Calculated properties

When Ni2TeSe3 in Pm is calculated with rev-vdW-DF2, the volume is 19.1 A^3/atom.
We ran r2SCAN on CdSn3S3Se in R3m and found that its volume is 24.2 A^3/atom.
We ran GFN1-xTB (tight binding) on CuNb$_7$ in #139 and found that its volume is 18.4 A^3/atom.
When AlAuTi in #194 is calculated with r²SCAN+SOC, the volume is 16.1 A^3/atom.
We ran r2SCAN on Ga$_8$IrCu$_3$ in #221 and found that its volume is 16.1 A^3/atom.
When PdK$_2$O$_2$ in #71 is calculated with PBEsol, the volume is 15.9 A^3/atom.
When Zn$_3$CdSe$_3$Te in #160 is calculated with MACE-MPA-0 (machine-learned potential), the volume is 26.7 A^3/atom.
We ran CHGNet 0.3.0 (machine-learned potential) on RbKC2O2 in Cmcm (-3% uniaxial strain along [010]) and found that its volume is 17.4 A^3/atom.
When lutetium sulfide in #70 is calculated with PBEsol, the volume is 23.3 A^3/atom.
In experiments on Cu2ZnSnS4 (I-4) at ambient pressure, the volume is 20.02 Å³/atom (293 K, diffraction). We ran r2SCAN on kesterite CZTS (under 8 GPa) and found that its volume is 18.2 A^3/atom.
We ran PBEsol on Al$_2$Bi$_2$BaO$_7$ in #155 (-3% uniaxial strain parallel to [0001]) and found that its volume is 17.2 A^3/atom.
When krypton in #225 is calculated with r²SCAN+D3(BJ), the volume is 46.3 A^3/atom.
When Bi$_2$GaIn in #160 is calculated with PBEsol, the volume is 34.8 A^3/atom.
When Ca2CdPBi in Cmc21 (-2.25% uniaxial strain along [100]) is calculated with r2SCAN, the volume is 26.9 A^3/atom.
When Sn$_4$Ag$_3$MgBa$_2$ in #115 is calculated with BEEF-vdW, the volume is 28.7 A^3/atom.
When TiV$_4$C$_5$ in #166 (under 1.5 GPa) is calculated with r2SCAN, the volume is 9.1 A^3/atom.